First-principles data

compound, space group, case, method, remark, maximum zone-center phonon frequency (no LO-TO splitting) [cm^-1], lab value
ordered Sn0.25Ge0.375Si0.375, #8, -, GFN1-xTB (tight binding), without LO-TO splitting, 435, -
SnGeSeTe, Pmn21, -, optB88-vdW, without LO-TO splitting, 173, -
AsCd2Cl, #156, "+2.4% biaxial strain in the (0001) plane, other dimensions held", PET-OMAD-S+D3(BJ) (machine-learned potential), without LO-TO splitting, 203, -
HfSe8Sn2Zr, -, "nanosheet, +2.4% uniaxial strain in its plane, at right angles to a shortest lattice vector, other dimensions held", DFT-PBEsol, without LO-TO splitting, 230, -
Cu2O, #224, +1.5% uniaxial strain along [111], rigid-ion Morse (force field), without LO-TO splitting, 704, "unstrained Cu2O (cuprite, Pn-3m): highest zone-centre phonon = 605 cm⁻¹ (single crystal, infrared reflectance with Kramers-Kronig transformation)"
Zn2HfGeO6, R3, -, MACE-MPA-0 (machine-learned potential), without LO-TO splitting, 709, -
ordered In0.5Ga0.5P, #156, +1.2% biaxial strain in the (0001) plane, PET-MAD-S 1.6 (machine-learned potential), without LO-TO splitting, 348, "unstrained In0.5Ga0.5P (alloy, F-43m): highest zone-centre phonon = 372 cm⁻¹ (infrared transmission)"
B2 AgCd, -, -, DFT-r2SCAN, without LO-TO splitting, 131, -
Cs2GaInSe4, #121, -, DFT (LDA), without LO-TO splitting, 250, -
ordered CoBr1.5I0.5, #187, -, SevenNet-0 (machine-learned potential), without LO-TO splitting, 186, -
CdHgSSe, #160, -, MACE-MPA-0+D3(BJ) (machine-learned potential), without LO-TO splitting, 237, -
SnZnS2, Pm, -, rVV10, without LO-TO splitting, 298, -
ordered Zr0.25Ti0.75O2, #3, -, GFN1-xTB (tight binding), without LO-TO splitting, 698, -
Mg2O4Si, #164, -1.5% biaxial strain in the (10-10) plane, rigid-ion Morse (force field), without LO-TO splitting, 899, "unstrained Mg2O4Si (spinel, Fd-3m): highest zone-centre phonon = 837 cm⁻¹ (powder, micro-Raman)"
B1 CHf, -, -2.4% biaxial strain in the (001) plane, DFT-PBE, without LO-TO splitting, 498, -
CdMgSSe, #25, -1% biaxial strain in the (001) plane, DFT-PBEsol, without LO-TO splitting, 333, -